Within B3LYP, Heusler Pd$_{2}$ZrAl is found to have a volume of 17.1 Å³ per atom.
Within r2SCAN, chalcopyrite ZnSnAs2 (I-42d) is found to have a longitudinal speed of sound of 4.47 km/s, a transverse speed of sound of 2.54 km/s and a Debye temperature of 284 K. When it is measured, the transverse speed of sound is 2.49 km/s and the Debye temperature is 271 K (chalcopyrite, calorimetric, 0 K value, low-temperature specific heat).
Within r²SCAN+D3, perovskite gadolinium manganite is found to have a lattice constant a of 5.803 Å, a lattice constant b of 7.441 Å and a lattice constant c of 5.313 Å. In the lab, it shows a = 5.866, b = 7.431, c = 5.318 Å (diffraction, on the paper's own axes).
low-barium disilicate was studied in B3LYP, where its volume equals 15.7 Å³ per atom. As measured, BaSi2O5 (Pnma) has a volume of 15.05 Å³/atom (diffraction).
Within r²SCAN+rVV10, molybdenum(II) iodide (MoI$_{2}$) (Cmce) is found to have a formation energy of -0.44 eV per atom. In experiments on it, the formation enthalpy is -105 kJ/mol.
Within LDA, rock-salt CaS (Fm-3m) is found to have a volume of 21.5 Å³ per atom. When it is measured, the volume is 23.03 Å³/atom (diffraction).
Within BLYP, KEuGeS4 (P21) is found to have a formation energy of -1.16 eV per atom.
Within AM05, PGO (Pb$_{5}$Ge$_{3}$O$_{11}$) (P3) is found to have an isotropic shear modulus of 19.8 GPa, an isotropic Young's modulus of 49.2 GPa, an isotropic Poisson's ratio of 0.241, an elastic constant C11 of 61.3 GPa, an elastic constant C12 of 23.4 GPa and an elastic constant C13 of 12.0 GPa. Measurements on it find a shear modulus of 23.91 GPa (trigonal, single crystal, 298 K, Hill average of single-crystal constants, adiabatic, resonance), a Poisson's ratio of 0.249 (trigonal, single crystal, 298 K, Hill average of single-crystal constants, adiabatic, ultrasonic pulse), a C11 of 68 GPa (298 K, ultrasonic), a C12 of 25.7 GPa (298 K, ultrasonic) and a C13 of 18.9 GPa (298 K, ultrasonic).
Rb$_{2}$CuVS$_{4}$ (Fddd) was studied in r²SCANh, where its formation energy equals -1.24 eV per atom.
Within r²SCAN+D3, KOH (P21/c) is found to have a formation energy of -1.49 eV per atom. In the lab, KOH (P21/m) shows a formation enthalpy of -424.7 kJ/mol (298 K).
Within MS2, VOCl (Pmmn) (remark: in its own antiferromagnetic order) is found to have a magnetic moment of 0.00 μB per atom.
Within r²SCAN+D4, schreibersite (triiron phosphide) is found to have a volume of 11.2 Å³ per atom.
α-tellurium(IV) oxide (P4$_{1}$2$_{1}$2) was studied in rVV10, where its volume equals 15.3 Å³ per atom. Experiment gives TeO2 (P41212) a volume of 14.70 Å³/atom (diffraction).
Within SCAN, tetragonal bismuth(III) oxychloride (P4/nmm) is found to have a lattice constant a of 3.890 Å and a lattice constant c of 7.512 Å. In experiments on it, a = 3.883, c = 7.347 Å (tetragonal).
Within LC-ωPBE, rock-salt barium monotelluride (on the r2SCAN+rVV10 structure) is found to have a theoretical least direct gap of 7.20 eV.
LiNbO3-type lithium metatantalate was studied in r2SCAN, where its cohesive energy equals 6.56 eV per atom.
Within PBE, TiBr2 (P-3m1) is found to have a formation energy of -1.09 eV per atom. Measurements on it find a formation enthalpy of -402 kJ/mol (298 K).
orthorhombic strontium hafnium oxide (Pnma) (on the r2SCAN structure) was studied in TASK, where its theoretical least direct gap equals 5.58 eV. Measurements on SrHfO3 (Pnma) find a band gap of 6.1 eV (film, spectroscopic ellipsometry).
Within AM05, perovskite neodymium scandium oxide is found to have an elastic constant C33 of 284 GPa, an elastic constant C44 of 85.1 GPa and an elastic constant C66 of 102 GPa.
chrysoberyl (beryllium aluminium oxide) (on the r2SCAN+rVV10 structure) was studied in r2SCAN, where its electronic permittivity equals 2.99.
AgPd(IO$_{3}$)$_{3}$ (P$\bar{1}$) was studied in HSE06+D3, where its theoretical least direct gap equals 3.48 eV.
Within revTPSS, RuIn3 (P42/mnm) is found to have a longitudinal speed of sound of 4.52 km/s, a transverse speed of sound of 2.56 km/s and a Debye temperature of 300 K. In the lab, it shows a Debye temperature of 258 K (single crystal, calorimetric, specific heat).
LuNiC$_{2}$ (Amm2) was studied in r²SCANh, where its Debye temperature equals 511 K. In experiments on LuNiC2 (monoclinic CDW superstructure, Cm), the Debye temperature is 500 K (single crystal, calorimetric, low temperature specific heat).
Within BEEF-vdW, with its ensemble's spread, L12 CrPt$_{3}$ is found to have a formation energy of -0.24 eV per atom.